{"compound": "KNa4I5", "space_group": "Immm", "system": "neutral I vacancy (site 2 of 3), 30-atom cell, from the pure elements", "method": "DFT-PBEsol", "formation energy [eV]": 3.63}
{"compound": "barium hexafluororhodate(IV)", "space_group": "R-3m", "system": "S at the F position, 1 in every 18 substituted", "method": "DFT (LDA)", "remark": "doubtful: the smearing may have much effect on the result", "spin polarisation near the Fermi level [%]": -18.54, "net spin moment of the cell [μB]": 1.077, "largest spin moment on one atom [μB]": 0.496}
{"compound": "YAG (YAG)", "space_group": "Ia-3d", "method": "DFT-PBEsol", "calculated widest gap near the Fermi level [eV]": 4.506, "calculated gap between filled and empty levels [eV]": 4.506, "experiment": "band gap = 6.6 eV (garnet)"}
{"compound": "Zn3V2O8", "space_group": "Cmce", "system": "Fe substituting for V, 1 in 4", "method": "DSH", "calculated widest gap near the Fermi level [eV]": 3.208, "calculated gap between filled and empty levels [eV]": 3.208, "net spin moment of the cell [μB]": 3, "largest spin moment on one atom [μB]": 3.347, "experiment": "undoped Zn3V2O8 (Cmce): band gap = 2.96 eV (powder, UV-vis absorption edge with integrating sphere)"}
{"compound": "zinc metasilicate", "space_group": "Ibam", "system": "Be at the Si position, 1 in every 8 substituted", "method": "r2SCAN+D3(BJ)-ATM", "net spin moment of the cell [μB]": 2, "largest spin moment on one atom [μB]": 0.447}
{"compound": "Y3IrNi2Al3", "space_group": "P31m", "system": "neutral Ni-on-Y antisite defect, 27-site supercell", "method": "DFT-r2SCAN", "density of states within about 0.4 eV of the Fermi level [states/eV per atom]": 0.616}
{"compound": "Ag7Al(100) surface", "space_group": "I4/mmm", "system": "thickness t = 8.1 Å", "method": "DFT (LDA)", "remark": "doubtful: it includes the strain energy of another functional's geometry", "surface energy [J/m2]": 1.45}
{"compound": "silver arsenate", "space_group": "P-43n", "method": "vdW-DF3-opt1", "density of states within about 0.4 eV of the Fermi level [states/eV per atom]": 0.318}
{"compound": "Ge9Si5", "space_group": "Cm", "system": "neutral Ge vacancy (site 1 of 9), 42-atom cell", "method": "DFT-PBEsol", "remark": "doubtful: the moment doesn't fit the electron count, so bands are partly filled on this k-mesh", "calculated gap between filled and empty levels [eV]": 0.000}
{"compound": "LiNbOsSn", "space_group": "F-43m", "system": "(110) surface, 13.4 Å film", "method": "rev-vdW-DF2", "calculated band gap [eV]": 0.00}
{"compound": "Ta3WRu2(001) surface", "space_group": "Imma", "system": "thickness t = 20.1 Å", "method": "DFT-HSE06", "calculated band gap [eV]": 0.00}
{"compound": "In4Al4N2As3P3", "space_group": "Cm", "method": "DFT-r2SCAN", "mean distance from As to its 4 nearest neighbours [Å]": 2.502, "mean distance from P to its 4 nearest neighbours [Å]": 2.457}
{"compound": "ZrNb3C3", "space_group": "R3m", "system": "Hf substituting for Zr, 1 in 4", "method": "r2SCAN+SOC", "substitution energy [eV]": -0.08}
{"compound": "Pd3Ni", "space_group": "P4/mmm", "system": "neutral Pd vacancy defect (next to 12 Pd), in the palladium-rich limit, using a cell of 32 atoms", "method": "DFT-PBEsol", "formation energy [eV]": 1.60}
{"compound": "La6IrP2Se3", "space_group": "P-1", "system": "neutral La interstitial, 36-site supercell", "method": "SOGGA", "density of states within about 0.4 eV of the Fermi level [states/eV per atom]": 0.517}
{"compound": "HfPd2Ag", "space_group": "P4/mmm", "system": "neutral H in an interstitial position, 32-atom simulation cell, with respect to the elemental phases", "method": "r2SCAN+D3(BJ)-ATM+SOC", "remark": "doubtful: it includes the strain energy of another functional's geometry", "formation energy [eV]": 0.27}
{"compound": "V3N2", "space_group": "R-3c", "method": "BEEF-vdW", "density of states within about 0.4 eV of the Fermi level [states/eV per atom]": 0.717}
{"compound": "MgNi2IrO6", "space_group": "R3", "system": "Pt at the Ni position (site 1 of 2), 1 in every 8 substituted", "method": "DFT-PBEsol", "remark": "doubtful", "substitution energy [eV]": 1.41}
{"compound": "TiNbCN(110) surface", "space_group": "C2/m", "system": "thickness t = 7.8 Å", "method": "DFT-HSE06", "work function [eV]": 3.06}
{"compound": "Sc5SiSe4", "space_group": "I4/m", "system": "(100) surface, 4.3 Å film", "method": "DFT-r2SCAN", "work function [eV]": 3.19}
{"compound": "HfTiGe4", "space_group": "C2/m", "system": "Zr at the Ti position, 1 in every 6 substituted", "method": "DFT-PBEsol", "substitution energy [eV]": -0.28}
{"compound": "CoPt3Ni2", "space_group": "Cmmm", "method": "PET-OMat-S (machine-learned potential)", "remark": "without LO-TO splitting", "highest zone-center phonon frequency [cm-1]": 236}
{"compound": "TiCoSi", "space_group": "P4/nmm", "system": "neutral Ti-on-Si antisite, 24-atom cell", "method": "DFT-r2SCAN", "density of states within about 0.4 eV of the Fermi level [states/eV per atom]": 0.691}
{"compound": "Rb3FeO3", "space_group": "C2/m", "system": "N at the O position (5-fold site), 1 in every 12 substituted", "method": "PBEsol+DMFT", "largest lasting moment of a d shell in the paramagnet [μB]": 4.644, "largest instantaneous moment of a d shell [μB]": 4.678}
{"compound": "double perovskite Sr2GdRuO6", "system": "neutral O interstitial, 40-atom simulation cell, with respect to the elemental phases", "method": "DFT-PBEsol", "remark": "not the ground state", "formation energy [eV]": 0.96}
{"compound": "BiSb3Se6", "space_group": "P21/m", "method": "DFT-PBEsol", "shear modulus (Hill average) [GPa]": 12.66, "Young's modulus (Hill average) [GPa]": 33.80, "Poisson's ratio (Hill average)": 0.335, "longitudinal speed of sound in a polycrystal [km/s]": 2.832, "transverse speed of sound in a polycrystal [km/s]": 1.411}
{"compound": "Ti3Fe2Ga(110) surface", "space_group": "P4/mmm", "system": "thickness t = 8.2 Å", "method": "rMS-RPBEl", "density of states within about 0.2 eV of the Fermi level [states/eV per atom]": 0.609}
{"compound": "K2AsOF5", "space_group": "I4mm", "method": "SevenNet-l3i5 (machine-learned potential)", "formation energy [eV/atom]": -2.38}
{"compound": "Nb2PtPd9", "space_group": "P4/mmm", "system": "In substituting for Pd (site 3 of 4), 1 in 18", "method": "HSE12s", "density of states within about 0.4 eV of the Fermi level [states/eV per atom]": 0.564}
{"compound": "InGaTe2", "space_group": "P-3m1", "system": "two-dimensional (2D) nanosheet, number of layers: 3", "method": "HISS", "remark": "doubtful", "electron affinity [eV]": 4.00}
{"compound": "Ag4Cu3", "space_group": "C2/m", "system": "(001) surface, 15.1 Å film", "method": "DFT-PBEsol", "density of states within about 0.2 eV of the Fermi level [states/eV per atom]": 0.312}
{"compound": "Zr2AlSi2", "system": "(100) film, about 8 Å thick (on the ordered crystal's own axes), with In for the outermost Al", "method": "DFT-PBEsol", "density of states within about 0.2 eV of the Fermi level [states/eV per atom]": 0.617}